{"compound": "Rb2HgSiSe4", "space_group": "I-42m", "system": "on the lattice of K2HgSiSe4", "method": "BLYP", "calculated band gap [eV]": 1.8}
{"compound": "PdAuAgIn", "space_group": "Pmmm, orthorhombic", "system": "same cell size and shape as PdAuCuIn", "method": "HSE06", "calculated band gap [eV]": 0.0}
{"compound": "BeCdSi2P4", "space_group": "I-4, tetragonal", "method": "LMBJ", "calculated band gap [eV]": 2.0}
{"compound": "InGaAsP", "space_group": "P-4m2, tetragonal", "system": "-0.75% uniaxial deformation along [001]", "method": "r2SCAN", "calculated band gap [eV]": 0.9}
{"compound": "NbAl5", "space_group": "P6322, hexagonal", "method": "MS2", "calculated band gap [eV]": 0.0}
{"compound": "K3VO4", "space_group": "I-42m", "system": "+1% biaxial strain in the (001) plane", "method": "r2SCAN", "calculated band gap [eV]": 4.2}
{"compound": "CaNi3ZnAl", "space_group": "P2/m", "method": "optB88-vdW", "calculated band gap [eV]": 0.0}
{"compound": "α-V2O5", "method": "TASK", "calculated band gap [eV]": 2.5, "measured": "optical gap = 2.3 eV (orthorhombic layered (Pmmn), single crystal, 300 K, transmission EELS)"}
{"compound": "Cs4TlF5", "space_group": "I4", "method": "DD-PBE0", "calculated band gap [eV]": 7.7}
{"compound": "α-GeTe", "system": "at a pressure of 2 GPa", "method": "PBE0", "calculated band gap [eV]": 1.2, "measured": "GeTe (distorted rock salt, R3m) at ambient pressure: band gap = 0.6 eV"}
{"compound": "Sr4GeS5", "space_group": "I4, tetragonal", "method": "HSE06", "calculated band gap [eV]": 3.2}
{"compound": "MgIn3", "space_group": "I4/mmm, tetragonal", "method": "HISS", "calculated band gap [eV]": 0.0}